Computed values

crystal; space group; case; functional; remark; calculated band gap [eV]; experiment
6R-PbI2; -; freestanding sheet, layer number N = 1; HSE06@PBE; -; 3.3; PbI2 (P63mc): optical gap = 2.58 eV (nanostructure, 3 layers, 3 nm, 4 K, exciton photoluminescence peak wavelength)
(11-20)-oriented AlYO3 surface; #156; 6.6 Å thick film; LDA; -; 3.3; -
chalcopyrite ZnSnP2; I-42d; -; rev-vdW-DF2; -; 0.8; band gap = 1.45 eV (chalcopyrite, 300 K, direct, undoped)
(1 1 0)-oriented VNiP surface; #216; 3.8 Å thick film; PBE; -; 0.0; -
(1 0 0)-oriented ordered Ba0.5Sr0.5F2 surface; #129; 8.4 Å thick film; PBEsol; -; 5.6; -
K2AlInTe4; #121; -; PBE+D3(BJ); -; 1.2; -
Hf2ZrGeSi2N8; #5; -; PBEsol; -; 1.6; -
(1 0 0)-oriented La2Ni2In surface; #127; 11.3 Å thick film; LDA; -; 0.0; bulk La2Ni2In (tetragonal Mo2FeB2 type, P4/mbm): band gap = 0 eV (metallic, no gap)
Au2S3; Fdd2; (010) surface, 3.5 Å film; PBE+D4; -; 1.6; -
Cd2PCl; #156; -; HSE06; -; 0.0; -
NbRuAl2; #119; -; PBEsol; -; 0.0; -
β-Si3N4; P63/m; (0001) surface, 4.4 Å film; r²SCAN; -; 1.6; bulk Si3N4 (amorphous): band gap = 5.0 eV (298 K)
rock-salt ZrC; -; -; revTPSS; -; 0.0; -
MgS; P63mc; (10-10) surface, 3.5 Å film; PBE; -; 1.1; -
SrPbPI; #160; -; r2SCAN+rVV10; -; 1.8; -
Ni4GeSi3; Pm; -; RPBE; -; 0.0; -
AlSb; Cmcm; (100) surface, 5.5 Å film; r²SCAN; -; 0.5; bulk AlSb (F-43m): band gap = 1.6 eV (300 K)
rock-salt LiCl; Fm-3m; (110) surface, 9.0 Å film; rSCAN; -; 5.7; bulk LiCl (Fm-3m): band gap = 9.5 eV (approximate, exciton absorption not clearly separated, optical absorption)
Li2HfWO6; #146; -; revPBE; -; 3.1; -
Au3In; I4/mmm; (100) surface, 6.2 Å film; PBEsol; -; 0.0; -
KYO2; #166; -; PBEsol; -; 4.0; -
(0 1 0)-oriented ZrAs2 surface; #62; 7.3 Å thick film; PBEsol; -; 0.0; -
α-cristobalite GeO2; P41212; (100) surface, 5.0 Å film; PBEsol; -; 3.6; bulk GeO2 (rutile, P42/mnm): optical gap = 5.35 eV (direct-allowed transition)
(0 1 0)-oriented monoclinic HfO2 surface; #14; 10.3 Å thick film; HSE06; doubtful: the cell's symmetry or starting geometry may have kept it from a lower structure; 3.0; bulk HfO2 (monoclinic, P21/c): band gap = 5.7 eV